{"formula": "B32 LiIn", "xc": "HSE", "orientation-averaged shear modulus G [GPa]": 20.3, "Young's modulus (isotropic average) [GPa]": 52.1, "polycrystalline Poisson's ratio ν": 0.281, "elastic constant C11 [GPa]": 49.9, "elastic constant C12 [GPa]": 34.6, "elastic constant C13 [GPa]": 34.6, "experimental value": "C11 = 55.89 GPa (single crystal, 293 K, ultrasonic), C12 = 41.69 GPa (single crystal, 293 K, ultrasonic)"}
{"formula": "magnesium aluminum oxide spinel", "xc": "revTPSS", "orientation-averaged shear modulus G [GPa]": 98.6, "Young's modulus (isotropic average) [GPa]": 252, "polycrystalline Poisson's ratio ν": 0.279, "elastic constant C11 [GPa]": 265, "elastic constant C12 [GPa]": 152, "elastic constant C13 [GPa]": 152, "experimental value": "shear modulus = 108 GPa, Young's modulus = 273 GPa (ceramic), Poisson's ratio = 0.26 (spinel, ceramic, Raytran spinel), C11 = 282.9 GPa (spinel, single crystal, 298 K, adiabatic, synthetic crystal, ultrasonic pulse-echo-overlap), C12 = 153 GPa (cubic, single crystal)"}
{"formula": "Be4Si2O7(OH)2", "sg": "Cmc21", "xc": "revPBE", "orientation-averaged shear modulus G [GPa]": 71.4, "Young's modulus (isotropic average) [GPa]": 164, "polycrystalline Poisson's ratio ν": 0.147, "elastic constant C11 [GPa]": 224, "elastic constant C12 [GPa]": 21.9, "elastic constant C13 [GPa]": 28.8}
{"formula": "β-lithium gallium oxide", "xc": "r2SCANh", "orientation-averaged shear modulus G [GPa]": 51.9, "Young's modulus (isotropic average) [GPa]": 132, "polycrystalline Poisson's ratio ν": 0.273, "elastic constant C11 [GPa]": 186, "elastic constant C12 [GPa]": 74.2, "elastic constant C13 [GPa]": 57.6}
{"formula": "matlockite-type strontium fluoride chloride", "xc": "optB88-vdW", "orientation-averaged shear modulus G [GPa]": 27.3, "Young's modulus (isotropic average) [GPa]": 70.2, "polycrystalline Poisson's ratio ν": 0.287, "elastic constant C11 [GPa]": 93.3, "elastic constant C12 [GPa]": 30.2, "elastic constant C13 [GPa]": 42.2, "experimental value": "C11 = 93.8 GPa (ultrasonic and Brillouin scattering), C12 = 29.6 GPa (ultrasonic and Brillouin scattering)"}
{"formula": "Bi2Ge3O9", "sg": "P6_3/m, #176", "xc": "optB86b-vdW", "orientation-averaged shear modulus G [GPa]": 31.8, "Young's modulus (isotropic average) [GPa]": 79.4, "polycrystalline Poisson's ratio ν": 0.249, "elastic constant C11 [GPa]": 107, "elastic constant C12 [GPa]": 21.6, "elastic constant C13 [GPa]": 34.2}
{"formula": "hexagonal holmium manganite", "sg": "P6_3cm, #185", "xc": "B3LYP", "orientation-averaged shear modulus G [GPa]": 81.6, "Young's modulus (isotropic average) [GPa]": 210, "polycrystalline Poisson's ratio ν": 0.288, "elastic constant C11 [GPa]": 233, "elastic constant C12 [GPa]": 106, "elastic constant C13 [GPa]": 126}
{"formula": "lead bromofluoride", "sg": "P4/nmm, #129", "xc": "MS2", "orientation-averaged shear modulus G [GPa]": 16.2, "Young's modulus (isotropic average) [GPa]": 42.4, "polycrystalline Poisson's ratio ν": 0.310, "elastic constant C11 [GPa]": 76.0, "elastic constant C12 [GPa]": 40.9, "elastic constant C13 [GPa]": 32.2}